Simulation summary

According to rigid-ion Morse (force field), TiO2(B) [C2/m] (+1.5% uniaxial strain along [001]) (remark: doubtful: it relaxed to a cell whose proportions differ from the given one's by over 8%) has an average volume per atom of 12.4 Å³ per atom. Experiment gives unstrained TiO2 (P42/mnm) a volume of 10.39 Å³/atom (diffraction).